Computed values

## NbMo₂Al (Fm3̄m)
r2SCAN meta-GGA results
magnetic moment: 0.00 μ_B/atom

## ilmenite nickel titanate
r2SCAN+U results
magnetic moment: 0.00 μ_B/atom
lab value: saturation moment per atom 0.446 μB (in a saturating field, 1.5 K, pulsed-field magnetisation)